According to SCAN+rVV10, CaRhBi₂ in #129 has a calculated band gap E_g of 0.00 eV.
According to DFT-PBEsol, a Ta_Ti center in Ti₂In₃ in #83 (1 in 12) has a density of electronic states g(E) within roughly 0.4 eV on either side of the Fermi level of 0.637 states/eV per atom.
At the MGGAC level, gurimite (Ba₃V₂O₈) shows a calculated largest energy gap near the Fermi level of 4.388 eV and a calculated E_LUMO − E_HOMO of 4.388 eV. As measured, it has a band gap of 3.8 eV (powder, diffuse reflectance).
According to r2SCAN+D3(BJ), Os₃O₆Br₅Cl in #42 has a theoretical density of 5.973 g/cc, an avg. NN distance r_NN of 2.101 angstrom, a length of lattice vector a of 5.244 angstrom, a lattice constant b of 15.74 angstrom, a unit cell dimension c of 14.85 angstrom and a mean shortest distance from Cl to any other atom of 2.341 angstrom.
According to DFT (r2SCAN), the (110) surface of YScRuAg in P4mm (11.7 Å film) has a density of electronic states g(E) within roughly 0.2 eV on either side of the Fermi level of 0.661 states/eV per atom.
At the PBEsol+D3 level, Be2SeTe in I-42d shows a m_h* (harmonic average over directions) of 0.394 m0.
At the PET-MAD-S 1.6 (machine-learned potential) level, a Sn_Ga center in L12 ScGa₃ (1 in 24) shows an energy of substitution of 0.56 eV.
At the r2SCAN+D3(BJ)-ATM+SOC level, C substituting for N in Ba2IrAgN in P4/mmm (1 in 6) (remark: doubtful: it includes the strain energy of another functional's geometry) shows an energy of substitution of 1.43 eV.